Simulation summary

v2-sregTM run on RhZn [Pm-3m], (110) surface, 18.9 Å film (remark: doubtful: the k-mesh, or the interpolation on it, may be too coarse) finished: density of states within about 0.2 eV of the Fermi energy = 0.710 states/eV per atom
r2SCAN+rVV10 run on montroydite (HgO) [Pnma] finished: computed largest energy gap near the Fermi level = 1.517 eV, computed energy gap between occupied and unoccupied states = 1.517 eV [expt.: band gap = 1.9 eV (powder)]